First-principles data

With AM05, we obtain for Ga3 Li1 (Cmmm) (remark: doubtful: it includes the strain energy of another functional's geometry) a formation energy from the elements of -0.16 eV atom⁻¹.
Calculations on MoWRu6Ge8 (R3) with r2SCAN meta-GGA yield a formation energy from the elements of -0.16 eV atom⁻¹.
When SrHfO3 (Pnma) is measured, the formation enthalpy is -426.26 kcal/mol, or -3.6969 eV/atom (298 K). With HSE06 hybrid DFT, we obtain for tetragonal perovskite strontium hafnate a formation energy from the elements of -3.55 eV atom⁻¹.
Calculations on Cd1 La1 P1 Se1 (R-3m) with r2SCAN meta-GGA yield a formation energy from the elements of -1.27 eV atom⁻¹.
Experimentally, Ga1 Rh1 (Pm-3m) has a formation enthalpy of -146 kJ/mol (give or take 0.024, by direct synthesis calorimetry). With PET-MAD-S 1.6 (machine-learned potential), we obtain for Ga1 Rh1 (P2$_{1}$3) a formation energy from the elements of -0.66 eV atom⁻¹.
With r2SCAN meta-GGA, we obtain for Co7 Pt2 Y3 (R-3m) a formation energy from the elements of -0.32 eV atom⁻¹.
With DFT (PBEsol), we obtain for Cl1 Lu1 O4 Sb2 (P4/mmm) a formation energy from the elements of -2.12 eV atom⁻¹.
Calculations on Au1 Cu1 Sb2 Sr4 (P4/mmm) with optB88-vdW yield a formation energy from the elements of -0.89 eV atom⁻¹.
With r2SCAN meta-GGA, we obtain for Mg6Rh2Pt (P-3m1) a formation energy from the elements of -0.49 eV atom⁻¹.
Calculations on Al4 Co1 Cu7 Mn4 (P-43m) with DFT (PBEsol) yield a formation energy from the elements of -0.12 eV atom⁻¹.
Calculations on tantalum arsenide (TaAs) (Cmcm) with AM05 (remark: doubtful: it includes the strain energy of another functional's geometry) yield a formation energy from the elements of -0.48 eV atom⁻¹.
Calculations on Ag6 As2 Sr1 (P4/mmm) with DFT (PBEsol) yield a formation energy from the elements of -0.25 eV atom⁻¹.